DFT results

compound; symmetry; case; observed; functional; remark; result
tetragonal SrZrO3; I4/mcm; +1.6% uniaxial deformation along [001], cell otherwise fixed; -; rigid-ion Morse (force field); -; "E(ε) − E(0) 4.383 meV atom⁻¹; uniaxial stress (tension positive) 5.971 GPa"
orthorhombic Sc2GaAl2P5; Imm2; -; -; SevenNet-0 (machine-learned potential); -; V/N 22.9 Å3/atom
hexagonal Hf2V; P-6m2; -; -; r2SCAN meta-GGA; doubtful: it includes the strain energy of another functional's geometry; heat of formation 0.22 eV atom⁻¹
rhombohedral InAlO3; R32; +1.6% biaxial strain parallel to (11-20); -; GGA-PBEsol; -; V/N 10.8 Å3/atom
orthorhombic Ba2ZrTiO6; Pmm2; -; Ba2ZrTiO6 (alloy, Pm-3m): band gap 3.3 eV (diffuse reflectance); LAK; -; calculated energy gap 2.91 eV
rhombohedral LaSbRu2O6; R3; -; -; GGA-PBEsol; -; electronic density of states near the Fermi level (within about 0.2 eV) 0.684 states/eV per atom
zincblende GaBi; -; -; -; GGA-PBEsol; -; bulk modulus B0 42 GPa
rhombohedral AlInGa2O6; R3; -; -; GGA-PBEsol; -; heat of formation -2.15 eV atom⁻¹
monoclinic In5AlSb4As2; Cm; -; -; GGA-PBEsol; without LO-TO splitting; highest phonon wavenumber at q = 0 (without LO–TO splitting) 301 cm^-1
orthorhombic ordered TiGa0.5Al0.5; Cmmm; -; -; GGA-PBEsol; -; lowest zone-centre optic mode frequency (negative when imaginary) 125.6 cm^-1
orthorhombic In2GaAsSb2; Imm2; (010) in-plane biaxial strain of +3.6%, no out-of-plane cell relaxation; -; r2SCAN meta-GGA; -; "E(ε) − E(0) 26.77 meV atom⁻¹; mean in-plane stress σ∥ (positive = tensile) 3.600 GPa"
GeCrTe3; -; two-dimensional crystal, under an in-plane biaxial strain of +1.2%; -; HSE06 hybrid DFT; -; calculated energy gap 1.13 eV
Ge2AsF; Pmn21; -; -; rev-vdW-DF2; -; V/N 20.6 Å3/atom
rock-salt ScSb; Fm-3m; -; bulk modulus 58 GPa; GGA-PBEsol; -; bulk modulus B0 72 GPa
tetragonal MgCd2ZnTe4; I-4; -0.5% biaxial strain parallel to (001); -; GGA-PBE; -; "a-axis length 6.447 Å; unit-cell parameter c 13.04 Å; density 5.057 g/cm^3; mean NN distance 2.744 Å; min. Mg–1NN distance 2.807 Å; longest Mg–X distance (X = first-shell neighbor) 2.807 Å"
trigonal ordered Ge0.25Si0.75O2; P3; pressure: 6 GPa; -; GGA-PBEsol; -; directional harmonic mean hole mass ⟨1/mh*⟩⁻¹ 1.809 m_0